Calculated properties

Li2PS2SbSe2 in Pm, #6
functional: GGA-PBEsol
volume: 20.6 Å³/atom

ordered Ga0.625Al0.375As in Cm, #8
functional: PET-OMat-S (machine-learned potential)
volume: 23.7 Å³/atom

Ta7W in Cmmm, #65, +2% strain applied along the [100] axis
functional: EAM (force field)
volume: 17.8 Å³/atom

FeMg5S6 in C2/m, #12
functional: r²SCAN
volume: 17.2 Å³/atom

ecandrewsite (O3TiZn), ordered R-3 structure with 25% unlike-atom pairs
functional: HSE
volume: 10.4 Å³/atom

IrRb4S4 in C2/m, #12
functional: HISS
remark: not the ground state
volume: 32.2 Å³/atom

Cr3Ir4 in I4/mmm, #139
functional: r2SCAN-L
volume: 13.3 Å³/atom

C6H14N4O4Se2 in P-1
functional: SevenNet-l3i5+D3(BJ) (machine-learned potential)
remark: doubtful: it relaxed to a cell whose proportions differ from the given one's by over 8%
volume: 10.6 Å³/atom

FeRh8 in I4/mmm, #139, under an applied pressure of 4 GPa
functional: GGA-PBEsol
volume: 13.1 Å³/atom

AlNi4Ti2Zn in P-3m1, #164, -2.4% strain applied along the [1-100] axis
functional: PET-OMat-S (machine-learned potential)
volume: 13.2 Å³/atom

C20H12As4S4 in C2/c, #15
functional: vdW-DF2
volume: 14.7 Å³/atom

NaO2Y in R-3m, #166
functional: HSE
volume: 13.8 Å³/atom
observed: NaO2Y (C2/c): volume = 13.62 Å³/atom (diffraction)

Hf3STe5 in P3m1
functional: rev-vdW-DF2
volume: 28.5 Å³/atom

Bi4O12Ti3 in I4/mmm, #139
functional: rev-vdW-DF2
volume: 12.6 Å³/atom
observed: Bi4O12Ti3 (Fmmm): volume = 12.97 Å³/atom (diffraction)

RhSSn in P21/c, #14
functional: LDA
volume: 17.9 Å³/atom

CoRhTaZn in I-4m2, #119
functional: r²SCAN
volume: 13.6 Å³/atom